Within PBEsol with the coupling to phonons, MoAs (space group P6̄m2) is found to have an electronic specific heat coefficient γ of 2.63 mJ/(mol K²).
Within HSE06 hybrid DFT, Cs3GeI3Br2 (space group Pmm2) is found to have a calculated band gap of 1.8 eV.
cubic NaTaO₃ was studied in rev-vdW-DF2, where its formation energy equals -2.8 eV/atom. Experimentally, NaTaO3 (orthorhombic perovskite, Pnma) has a formation enthalpy of -1378 kJ/mol (powder, 298 K, oxide melt solution calorimetry with thermochemical cycle).
scheelite ZrGeO₄ was studied in HSE06 hybrid DFT, where its calculated smallest direct gap equals 5.96 eV.
Within r2SCAN+rVV10, Cd(OH)Br (space group P2₁/c) is found to have a net spin moment of 0.0 μ_B/atom.
Cu2Ga2Te3S (space group Cm) was studied in HSE06 hybrid DFT, where its calculated band gap equals 1.2 eV.
Within a learned potential, harmonic, on a structure that the potential relaxed and DFT didn't, YTiNbO₆ (space group P2₁/c) is found to have a wavenumber of the lowest-lying q = 0 optical phonon computed with an ML potential (negative for an unstable mode) of 46 cm⁻¹, a highest Γ-point phonon frequency without LO-TO splitting (machine-learning potential) of 889 cm⁻¹, a lowest cell-doubling zone-boundary phonon frequency (MLIP, imaginary modes shown as negative) of 43 cm⁻¹, a frequency of the most unstable phonon mode with a machine-learned interatomic potential (negative, or 0 if all modes are stable) of 0 cm⁻¹, an upper limit of the phonon spectrum predicted by an ML potential of 919 cm⁻¹ and a first moment of the normalised phonon DOS from a machine-learned potential of 384 cm⁻¹.
Within r2SCAN meta-GGA, LiLaSnAs (space group P4/nmm) is found to have a density ρ of 5.79 g cm⁻³, an E_coh of 3.92 eV/atom and a density of states at the Fermi level of 0.379 per eV per atom.
BaSn3 (space group Pm-3m) was studied in r2SCAN meta-GGA, where its hyperbolic bandwidth equals 0.00 eV, its lowest principal plasma energy equals 4.42 eV and its reflectance difference between polarizations at 532 nm equals 0 points.
Ti2O3F (space group P4/mmm) was studied in DFT (PBEsol), where its volume equals 10 Å3/atom.
KCu₄AuS₂ (space group P4/mmm) was studied in r2SCAN meta-GGA, where its formation energy equals -0.4 eV/atom.
Li₇BiO₆ (space group R3) was studied in r2SCAN meta-GGA, where its volume equals 10 Å3/atom.